Calculated properties

formula & symmetry & case & expt. & method & remark & maximum zone-center phonon frequency (no LO-TO splitting) [cm⁻¹] \\
\hline
AuCrSe2 & R3m, #160 & - & - & DFT (PBEsol) & without LO-TO splitting & 275 \\
Nb6IrPd & I4/mmm & - & - & DFT (PBEsol) & without LO-TO splitting & 237 \\
ZrNbF6 & Fm-3m & - & - & SevenNet-l3i5 (machine-learned potential) & without LO-TO splitting & 512 \\
AlB2-type calcium disilicide & - & 5 GPa & CaSi2 (layered Zintl phase, R-3m) at ambient pressure: highest zone-centre phonon 415 cm⁻¹ (powder, Raman spectroscopy) & BLYP & without LO-TO splitting & 405 \\